Computed values

manganese aluminum boride MnAlB (C2/m), biaxial ε∥ = +2.4%, (001) plane by HISS → theoretical energy gap 0.83 eV
C10H8Br2Cl2N2Pt (P-1), 1 GPa by HSE06+D3(BJ) → V/N 12.0 Å³ per atom; vs observed: C10H8Br2Cl2N2Pt (P-1) at ambient pressure: volume 13.07 Å³/atom (150 K, diffraction)
Ru-Ir compound RuIr3 (Pm-3m) by HSE → density of electronic states g(E) within roughly 0.2 eV on either side of the Fermi level 0.626 states/eV per atom, mean magnitude of the group velocity on the Fermi surface 8.987 10⁵ m/s
InZnGeAs3 (Cm), biaxial ε∥ = +1.5%, (001) plane by r²SCAN → density of electronic states g(E) within roughly 0.2 eV on either side of the Fermi level 0.018 states/eV per atom, energy relative to the unstrained structure 3.797 meV per atom, mean in-plane stress σ∥ (positive = tensile) 1.657 GPa
MnC18N5H16O4 (P-1), +1.5% uniaxial strain parallel to [001] by r²SCAN+rVV10 (remark: without LO-TO splitting) → ω_max(Γ) 3197 1/cm
Ni2Sr2SiGe5 (Amm2) by MACE-MPA-0 (machine-learned potential) (remark: without LO-TO splitting) → ω_max(Γ) 289 1/cm
Y2H2FBr3 (P3m1), at the lattice parameters of Sc2H2FBr3 by MN12-SX → theoretical energy gap 4.38 eV
Ca-Pd-Ni compound CaPdNi (Imma) by SevenNet-0 (machine-learned potential) → V/N 17.3 Å³ per atom
Zn4TeSSe2 (P1) by PET-OMat-S (machine-learned potential) → Hill-averaged shear modulus GH 25.63 GPa, Young's modulus E in the Hill approximation 66.24 GPa, highest zone-center phonon frequency of the computed cell 278.2 1/cm, energy difference ΔE with respect to the Pm arrangement having 62% dissimilar-atom pairs -3.710 meV per atom, Poisson's ratio from the Hill-averaged bulk and shear moduli 0.292, aggregate compressional wave velocity VP 4.189 km s⁻¹
C4H10Cl2N10Zn (C2/c), 8 GPa by HSE (remark: doubtful) → electron band mass 5.16 m_e
HfWSiGe3 (C2) by PET-OMat-S (machine-learned potential) → bulk modulus K 147 GPa
platinum silicide Pt3Si (C2/m), biaxial ε∥ = -0.75%, (001) plane by r²SCAN → d_max from Pt to its first coordination shell 3.153 Å, lattice strain perpendicular to the (001) planes 1.004 %
Xe (P63/mmc), 4.5 GPa by rVV10 (remark: without LO-TO splitting) → ω_max(Γ) 107 1/cm
scandium arsenide ScAs (P63/mmc) by PET-OMat-S (machine-learned potential) → elastic stiffness constant C44 64.58 GPa, Poisson's ratio from the Hill-averaged bulk and shear moduli 0.230, aggregate compressional wave velocity VP 5.748 km s⁻¹, S-wave velocity of the polycrystalline material 3.405 km s⁻¹, Debye temperature from elastic wave velocities 404.8 K
GaAlCs2C4O12 (P-1) by r²SCAN → median of the energy distribution of optical transitions 13.18 eV
NbHf2S5Te (Cm) by rev-vdW-DF2 → V/N 22.5 Å³ per atom